First-principles data

NiAs-type scandium monotelluride | GGA-PBE (remark: without LO-TO splitting) | highest Γ-point phonon frequency: 218 cm⁻¹
YInAl2O6 (P-3m1) | GGA-PBEsol | density ρ: 5.198 g/cm³ | average nearest-neighbor distance: 1.934 angstrom | a-axis lattice constant: 3.345 angstrom | lattice parameter c: 11.66 angstrom | average Y-site bond length (6 nearest neighbors): 2.218 angstrom
monoclinic Pt3PdGeSi3 (Pm, monoclinic), -0.5% biaxial strain in the (010) plane | GGA-PBEsol | density of states N(E) averaged over approximately E_F ± 0.2 eV: 0.234 states/eV per atom | strain energy: 0.535 meV atom⁻¹ | avg. in-plane stress (+ = tension): -1.090 GPa
M'-yttrium tantalate, -3% biaxial strain in the (100) plane | GGA-PBEsol | calculated E_g: 3.89 eV; vs observed: YTaO4 (P2/c): optical gap 5.1 eV (at an unstated temperature, from absorption and luminescence, on a powder)
monoclinic Na2TiO3 (C2/c, monoclinic) | GGA-PBE | calculated E_g: 3.37 eV
rhombohedral ordered Sc0.75In0.25N (R-3m, rhombohedral) | r2SCAN+D3(BJ) | directionally averaged hole effective mass (harmonic mean): 0.409 m_e
orthorhombic W2MoSi6 (Fmmm, orthorhombic) | GGA-PBE (remark: doubtful) | density of states N(E) averaged over approximately E_F ± 0.2 eV: 0.080 states/eV per atom
B20 RuGe, -1% biaxial strain in the (111) plane | mBJ | calculated E_g: 0.16 eV; vs observed: unstrained RuGe (B20 cubic, P213): band gap 0.15 eV (ceramic, electrical resistivity)
21R-SiC (R3m) | rev-vdW-DF2 | calculated E_g^dir: 2.983 eV; vs observed: SiC (cubic, F-43m): smallest direct gap 6.0 eV (300 K)
AlB2-type molybdenum diboride, +0.75% shear strain between [0001] and [11-20] | WC | density of states N(E) averaged over approximately E_F ± 0.2 eV: 0.497 states/eV per atom | average Fermi velocity: 6.392 10⁵ m/s
tetragonal AuAgMg2 (P4/mmm, tetragonal) | optB88-vdW | electronic DOS g(E_F): 0.272 states/eV per atom | average Fermi velocity: 12.22 10⁵ m/s
tetragonal BaSnNb2O6 (P4/mmm, tetragonal), -1% biaxial strain in the (001) plane | SevenNet-0 (machine-learned potential) | strain energy: 2.908 meV atom⁻¹ | avg. in-plane stress (+ = tension): -3.371 GPa
Hf3NbO8 (I-42m) | revPBE | lowest ω_opt(Γ) (< 0 if imaginary): -44.90 cm⁻¹
wurtzite GaN (P63mc), +2.4% biaxial strain in the (0001) plane | SevenNet-0 (machine-learned potential) | strain energy: 15.33 meV atom⁻¹ | avg. in-plane stress (+ = tension): 8.362 GPa
monoclinic TaVO5 (C2/m, monoclinic) | GGA-PBE | ΔE_f: -2.50 eV per atom
tetragonal TiTaAl6 (P4/mmm, tetragonal) | PET-OMat-S (machine-learned potential) | ΔE_f: -0.36 eV per atom